Calculated properties

Ge6Se5S (Imm2); LDA (remark: doubtful: it includes the strain energy of another functional's geometry); formation enthalpy: -0.2 eV/atom
CaBa2B2S6(100) surface (C2/m), 14.9 Å film; MS-PBEl; E_vac − E_CBM: 1.9 eV
CoV11(001) surface (Immm), 6.1 Å film; HSE06 (remark: doubtful: it includes the strain energy of another functional's geometry); E_surf: 3.1 J/m2
Ti5CN4(001) surface (I4/mmm), 10.6 Å film; PBEsol; theoretical energy band gap: 0.0 eV
CoGaGe, (110) film, about 10 Å thick (on the ordered crystal's own axes); HSEsol; D(E) averaged from about 0.2 eV below to about 0.2 eV above EF: 0.424 states/eV per atom
Al2Co3Mg (P4/mmm); LDA; D(E) averaged from about 0.2 eV below to about 0.2 eV above EF: 0.552 states/eV per atom
BaLi2SiTe4 (I-42m), neutral lithium on the silicon site, 32-atom cell, from the pure elements; vdW-DF-cx (remark: doubtful: it includes the strain energy of another functional's geometry); ΔEf: 1.5 eV
BPSe4 (I-4); r2SCAN+rVV10; directionally averaged hole effective mass (harmonic mean): 0.432 m₀
double perovskite lanthanum zinc titanate(010) surface, 8.4 Å film; HSE06; theoretical Eg (direct): 4.764 eV [observed: bulk La2ZnTiO6 (P21/c): band gap 3.9 eV (powder, diffuse reflectance)]
Nb2SnBaO8(100) surface (C2/m), 13.5 Å film; HSE06; IP: 6.9 eV
BaCF (C2/m), boron substitutional on carbon, 1 in 8; PBEsol+D3(BJ); total spin magnetic moment of the cell: 1 μ_B; maximum atom-resolved spin moment: 0.487 μ_B
perovskite ZrLaNO2, neutral nitrogen self-interstitial, 40-atom cell; BEEF-vdW; total spin magnetic moment of the cell: 1 μ_B; maximum atom-resolved spin moment: 0.269 μ_B
B2PSb (R3m); r²SCAN; mean atomic volume: 15 Å³ per atom
Ti2HfC3(110) surface (I4/mmm), 13.3 Å film; BEEF-vdW; D(E) averaged from about 0.2 eV below to about 0.2 eV above EF: 0.153 states/eV per atom
GaIn4Hf2 (P4/mbm), neutral indium on the hafnium site, 28-atom cell; PBEsol; D(E) averaged from about 0.4 eV below to about 0.4 eV above EF: 0.480 states/eV per atom
V4Ta3HfC8 (Pm); PBEsol; D(E) averaged from about 0.4 eV below to about 0.4 eV above EF: 0.418 states/eV per atom
MoTi4Zr2N7 (P-1), neutral nitrogen vacancy (next to 2 Mo and 4 Ti), 42-atom cell; r²SCAN; D(E) averaged from about 0.4 eV below to about 0.4 eV above EF: 0.349 states/eV per atom
Mg6PtGa2 (P31m); optPBE-vdW; D(E) averaged from about 0.4 eV below to about 0.4 eV above EF: 0.352 states/eV per atom
Li2MgZnN2 (R3m), (11-20) surface, 8.7 Å film; HSE06; average nearest-neighbor distance: 2.056 Å; geometric slab thickness excluding atomic radii: 7.870 Å; shortest interatomic distance d_min: 1.989 Å
Al3GaN3Sb, nanosheet; r2SCAN+D4 (remark: doubtful); D(E) averaged from about 0.4 eV below to about 0.4 eV above EF: 0.125 states/eV per atom
In3RhMg2 (Pmma), neutral indium vacancy (8-fold site), 24-atom cell; PBEsol; D(E) averaged from about 0.4 eV below to about 0.4 eV above EF: 0.426 states/eV per atom
rhombohedral nickel subselenide (R32); PBEsol+DMFT; largest local d moment surviving at long times in the paramagnet: 0.090 μ_B; largest instantaneous d-shell moment m_inst: 1.022 μ_B; QP mass enhancement: 1.547
GaAg14Ge (Amm2), neutral silver vacancy (site 7 of 7), 32-atom cell, from the pure elements; PBEsol; ΔEf: 0.9 eV
PtNi3Al4 (I4/mmm), neutral Al-on-Pt antisite, 32-atom cell; r²SCAN; maximum host-atom displacement: 0.108 Å